| crystal | space group | case | functional | calculated bandgap energy [eV] | experiment |
|---|---|---|---|---|---|
| Ti$_{2}$Sn$_{2}$WSe$_{10}$ | - | isolated sheet | revPBE | 0.00 | - |
| cubic CsPbF$_{3}$ | - | - | PBEsol | 2.51 | - |
| β-BiI | - | +3% uniaxial deformation along [100], cell otherwise fixed | GLLB-SC | 1.18 | unstrained BiI (C2/m): band gap 0.09 eV (ARPES) |
| cubic LaAlO$_{3}$ | - | +2.25% biaxial strain parallel to (001) | LDA | 3.06 | unstrained LaAlO3 (R-3c): band gap 5.6 eV (single crystal, optical measurement) |
| In2TeSe | P63mc | - | HSE06@PBE | 0.68 | - |
| GaAlN2 | P3m1 | - | SCAN | 2.98 | - |
| ordered Si$_{0.5}$Ge$_{0.5}$ | Imm2 | - | PBE+D2 | 0.42 | Si0.5Ge0.5 (alloy, amorphous): optical gap 1.45 eV (film, hydrogenated a-Si,Ge:H, about 50 at.% Ge, glow discharge, Tauc plot) |
| MoReSe4 | P-6m2 | at 3 GPa | LDA | 0.00 | - |